Calculated properties

When Nd2Dy2Bi2O8BrCl in P4mm is calculated with r2SCAN (remark: 4f moments left out), the total magnetic moment per atom is 0.00 μB per atom. We ran r2SCAN+rVV10 on the (11-22) surface plane of tin monoxide (SnO) in P31c, no. 159 and found that its specific surface energy is 0.54 J/m². When B4O3N2 in Cm, no. 8 is calculated with HSE06, the calculated direct gap E_g^dir is 6.03 eV. When Cd4InGaAs2S4 in Cm is calculated with r2SCAN+rVV10, the G is 22 GPa and the Young modulus is 59 GPa. When CaSm2Se4(211) surface in I-42d, no. 122 is calculated with r2SCAN, the specific surface energy is 0.63 J/m². When Na3Au5S4 in Ccc2, no. 37 is calculated with r2SCAN, the total magnetic moment per atom is 0.00 μB per atom. We ran Boltzmann equation in the hybrid HSE06 on niobium iron antimonide half-Heusler (temperature: 300) and found that its HSE06-BTE ⟨κ_l⟩ at room temperature is 33.18 W/mK, its lowest directional lattice thermal conductivity at room temperature from the Boltzmann transport equation with HSE06 is 33.18 W/mK, its κ_ph anisotropy ratio (max/min, 300 K, HSE06-BTE) is 1.00, its mean relative phonon linewidth at room temperature (BTE, HSE06) is 0.48 % and its relative coherence contribution to the lattice thermal conductivity at room temperature (BTE, HSE06) is 0.45 %. When it is measured, the thermal conductivity is 14 W/(m K) (polycrystal, 295 K, laser flash). When CuHgInTe3 in C2221 is calculated with HSE06, the calculated direct gap E_g^dir is 0.65 eV, the crystallographic density D_x is 6.56 g/cc and the decomposition energy (negative if stable) is 2 meV per atom. We ran r2SCAN+rVV10 on Li7MgCu4Ge3Si in P-43m, no. 215 and found that its reflectivity difference ΔR between polarisations at λ = 633 nm is 0 points and its redness minus yellowness (a* − b*) is 76. When Ag2Ni3Mn3FePd(PO4)6 in C2, no. 5 (temperature: 300) is calculated with Boltzmann equation in r2SCAN+U, the mode-averaged phonon linewidth normalized by frequency at room temperature in r2SCAN with a Hubbard U correction is 3.0 % and the relative contribution of phonon coherences to the lattice thermal conductivity at room temperature (BTE, r2SCAN+U) is 38.31 %. When Ti3W4C7 in R-3m is calculated with r2SCAN, the bulk modulus K is 342 GPa. When CsGe2I6 in Fm-3m is calculated with r2SCAN, the bulk modulus K is 20 GPa. When Be5Si2N6 in Pmm2 (temperature: 300) is calculated with Boltzmann equation in the hybrid HSE06, the orientation-averaged phonon thermal conductivity at room temperature calculated with the HSE06 hybrid functional is 94.8 W/mK, the lowest directional lattice thermal conductivity at room temperature from the Boltzmann transport equation with HSE06 is 68.79 W/mK, the κ_ph anisotropy ratio (max/min, 300 K, HSE06-BTE) is 1.90, the mean relative phonon linewidth at room temperature (BTE, HSE06) is 0.41 % and the relative coherence contribution to the lattice thermal conductivity at room temperature (BTE, HSE06) is 0.39 %. When lithium superoxide (LiO2) in P4/mbm, no. 127 is calculated with r2SCAN, the volume is 8.2 A^3/atom. As measured, LiO2 (Fm-3m) has a volume of 8.59 Å³/atom (diffraction). We ran r2SCAN with the gap of VASP's r2SCAN, with independent particles on TiNb3O6 in P6322, no. 182 (gap: own, wavelength: 365, period: 100, width: 30, height: 150) and found that its n_film(365 nm) is 2.73 and its film extinction coefficient at 365 nm is 1.45. We ran rev-vdW-DF2 on Cs6PdGe2S8 in P-1 and found that its heat of formation is -1.04 eV atom⁻¹. We ran r2SCAN+rVV10 on GeAs2Se4 in R-3m, no. 166 and found that its G is 29 GPa and its Young modulus is 72 GPa. When K2ZrO3 in Cmc21 is calculated with HSE06+D3, the highest zone-centre vibrational wavenumber from HSE06, excluding the LO shift is 757 cm⁻¹, the strongest IR line intensity normalized to the sum of all IR intensities, calculated with HSE06 is 40 %, the band strength A of the most intense infrared absorption with the HSE06 hybrid functional is 1360 km/mol per formula unit, the total IR intensity per unit volume (HSE06) is 32.75 km/mol per Å³ and the HSE06 frequency of the most intense IR mode is 383 cm⁻¹. We ran r2SCAN on Pt2GaSn in P63/mmc, no. 194 and found that its crystallographic density D_x is 13.67 g/cc, its decomposition energy (negative if stable) is 138 meV per atom, its E_coh per atom is 4.88 eV atom⁻¹ and its N(E_F) is 0.31 per eV per atom. When Zn4B6O12S in I-43m, no. 217 is calculated with r2SCAN, the 4-phonon to total scattering rate ratio for heat-carrying modes (phonon BTE, r2SCAN, 300 K) is 6.2 %. We ran Boltzmann equation in r2SCAN+rVV10 on BeGeN2 in Pna21 and found that its Wigner coherence term as a fraction of the total lattice thermal conductivity at room temperature (r2SCAN, Boltzmann transport) is 0.00 %, its κ_ph anisotropy ratio (max/min, 300 K, r2SCAN-BTE) is 1.06, its lowest principal lattice thermal conductivity at room temperature from the phonon Boltzmann equation with r2SCAN force constants is 69.07 W/mK, its average relative linewidth ⟨Γ/ω⟩ at room temperature from the r2SCAN phonon Boltzmann equation is 0.20 % and its mean phonon thermal conductivity κ_ph at room temperature calculated using r2SCAN with van der Waals corrections is 71.6 W/mK. We ran r2SCAN on HfBeSi(10-12) surface in P63/mmc, no. 194 and found that its specific surface energy is 2.07 J/m². We ran AMSET without the carriers' screening of phonons (r2SCAN's bands fitted to HSE06's, with spin-orbit coupling) on Ca2W3O8 in Cm, no. 8 and found that its polar optical phonon (POP) fraction of intrinsic electron scattering at 900 K is 95 %, its n-type power factor anisotropy at 900 K (AMSET, best-axis peak over worst-axis value at the same doping) is 35.7, its AMSET power factor at 900 K and optimal electron doping along the most favourable axis is 6.6 μW/(cm K²), its σ (AMSET, n_e = 10¹⁹ cm⁻³, T = 900 K) is 1 S/cm and its μ_e (n = 10¹⁹ cm⁻³, 900 K, AMSET) is 0.0 cm² V⁻¹ s⁻¹. When Li4CuNb5O10 in P-6m2, no. 187 is calculated with r2SCAN+U, the G is 97 GPa and the Young modulus is 245 GPa. When cubic barium zirconate is calculated with r2SCAN, the calculated energy gap is 3.73 eV. Experiment gives it a band gap of 5.3 eV (cubic perovskite). We ran r2SCAN on the (110) surface of FeN in F-43m and found that its specific surface energy is 1.72 J/m². When Na2TlW2Mo2O12 in P42/nnm, no. 134 is calculated with r2SCAN, the volume is 12.3 A^3/atom. When PbW2O6 in Fm-3m, no. 225 is calculated with r2SCAN, the volume is 13.2 A^3/atom. We ran HSE06 on zinc tantalate (ZnTa2O6) in P-3, no. 147 and found that its optical permittivity ε_opt is 4.33, its lowest optical phonon frequency at Γ is 48 cm⁻¹ and its highest phonon frequency at Γ with the non-analytical term correction is 781 cm⁻¹. We ran r2SCAN with independent particles and HSE06's gap, at long wavelengths on Li6BP(PO4)2 in Pm, no. 6 and found that its Δn(ω→0) in the IPA is 0.386 and its index of refraction n(λ → ∞) at the independent-particle level is 1.92. We ran r2SCAN+rVV10 on SrMn2OTe2 in Pmmn, no. 59 and found that its maximum local moment m_max is 3.65 μ_B, its net magnetization is 0.00 T and its lowest energy among non-FM spin configurations, referenced to FM is -220 meV per magnetic atom. When PdAu3Al4 in R3, no. 146 is calculated with r2SCAN, the crystallographic density D_x is 10.56 g/cc, the decomposition energy (negative if stable) is 66 meV per atom, the E_coh per atom is 4.07 eV atom⁻¹ and the N(E_F) is 0.21 per eV per atom.